Computed values

Co2Mo in Fd-3m, using the TiCo2 cell parameters; LDA (VWN); magnetization M: 0.48 μB per atom
LiSnSr in P63/mmc, ε_biax = +0.5% in the (0001) plane; MACE-MPA-0 (machine-learned potential); mean atomic volume: 29.2 Å3/atom
ordered ZnGe0.5Si0.5N2 in P21; optB88-vdW (remark: doubtful: it includes the strain energy of another functional's geometry); formation energy: -0.60 eV/atom
CuGeInS4 in I-4; PBE; effective mass of electrons: 0.20 m_e
AsB7N6 in I-4m2; PBEsol; density of states within about 0.4 eV of the Fermi energy: 0.067 states/eV per atom
ordered W0.75Mo0.25Se1.5Te0.5 in Pm, ε_biax = -1.6% in the (001) plane; PBE+D3(BJ) (remark: doubtful); directional harmonic mean hole mass ⟨1/m_h*⟩⁻¹: 1.244 m_e
ordered CsPbI1.5Br1.5 in Pmm2; revPBE (remark: doubtful: it includes the strain energy of another functional's geometry); formation energy: -1.41 eV/atom
Te2W, 2D sheet; HSE06@PBE; E_vac − E_CBM: 3.40 eV
rock-salt InN in Fm-3m, ε_biax = -2.25% in the (001) plane; PBEsol; mean atomic volume: 12.2 Å3/atom [expt.: unstrained InN (P63mc): volume 15.39 Å³/atom (diffraction)]
ClOTi, 2D sheet, ε_biax = -2.4% in plane; MACE-MPA-0 (machine-learned potential); energy relative to the unstrained structure: 9.305 meV atom⁻¹; mean in-plane stress (σ_xx + σ_yy)/2 (negative in compression): -2.844 N/m
Si8Ti2VW in C222, ε_biax = -1% in the (001) plane; r2SCAN; first-shell W bond distance (max.): 2.765 Å; strain along the (001) plane normal: 0.354 %
HfTiN2 in Pmmn; PBE; crystal density: 9.845 g/cm³; average nearest-neighbor distance: 2.185 Å; lattice parameter a: 3.066 Å; b lattice parameter: 5.308 Å; lattice constant c: 5.273 Å; average nearest-neighbor distance at the 6-coordinate Ti site: 2.178 Å
VAl3O6 in R3; MACE-MPA-0 (machine-learned potential); G_VRH: 110.5 GPa; Young's modulus (Voigt–Reuss–Hill average): 283.8 GPa; elastic tensor component C11: 393.9 GPa; elastic tensor component C12: 168.2 GPa; elastic tensor component C13: 125.2 GPa; elastic tensor component C33: 354.3 GPa
Ca2O6PbSn in Fm-3m; PBE; formation energy: -1.73 eV/atom
H4NiPtRb4 in P4/mmm; PBE (remark: doubtful: the gap is so narrow that the bands may be inverted); effective mass of electrons: 0.28 m_e
ordered Ba0.5Ca0.5NbO3 in Amm2, using the BaCaTi2O6 cell parameters; AM05 (remark: doubtful); density of states within about 0.2 eV of the Fermi energy: 0.221 states/eV per atom
Pt2GeSi in P4/mmm; AM05; density of states within about 0.2 eV of the Fermi energy: 0.483 states/eV per atom; avg. Fermi velocity v_F: 6.356 10⁵ m/s
HfMoNbO8V in Pmmm; PBEsol; magnetization M: 0.30 μB per atom
AlIn2N6Sc3 in P31m, using the Ga3AlIn2N6 cell parameters; r2SCAN (remark: without LO-TO splitting); top zone-centre optical mode: 761 cm-1
N8PbSi5 in R-3m, ε_biax = +3% in the (0001) plane; PBEsol; strain along the (0001) plane normal: -1.138 %
ordered Si0.375Ge0.625 in Pm; HSE06@PBE; theoretical minimum direct band gap: 0.941 eV
S4VW in P-3m1; LDA; magnetization M: 0.00 μB per atom
BiF2N2Sb, 2D sheet, using the BiAsN2F2 cell parameters; PBEsol; ionization potential: 5.93 eV
Sr3ScCrO6 in R-3c; PBE+U; lattice parameter a: 9.802 Å; lattice constant c: 11.06 Å
Janus SnSSe in P3m1, +0.75% biaxial strain in the (0001) plane; PBE+D3(BJ); lattice parameter a: 3.782 Å; lattice constant c: 5.863 Å; crystal density: 5.252 g/cm³; average nearest-neighbor distance: 2.651 Å; shortest Se–neighbor distance in the first coordination shell: 2.707 Å; first-shell Se bond distance (max.): 2.707 Å
K2NaCl3 in I4/mmm; HSE06@PBE; theoretical band gap E_g: 6.15 eV
SnSi4CGe4 in R3m, at 4 GPa; GFN1-xTB (tight binding); theoretical band gap E_g: 0.00 eV
GaIn2Sc3Se6Te3, 2D sheet; PBE (remark: doubtful); ionization potential: 5.25 eV
CoSi in Fm-3m; PBEsol; density of states within about 0.2 eV of the Fermi energy: 0.717 states/eV per atom; avg. Fermi velocity v_F: 4.451 10⁵ m/s; ΔE (vs. P213 phase): 761.0 meV atom⁻¹
Ag3CuIn2Sn2 in Pm, ε_biax = +1.6% in the (100) plane; PBE; lattice parameter a: 5.650 Å; b lattice parameter: 4.475 Å; lattice constant c: 6.858 Å; crystal density: 8.184 g/cm³; average nearest-neighbor distance: 2.799 Å; shortest Sn–neighbor distance in the first coordination shell: 2.764 Å
AgLaSe2 in P212121; PBEsol; formation energy: -1.24 eV/atom
1T-PtSe2 in P-3m1; r2SCAN (remark: doubtful); avg. Fermi velocity v_F: 4.650 10⁵ m/s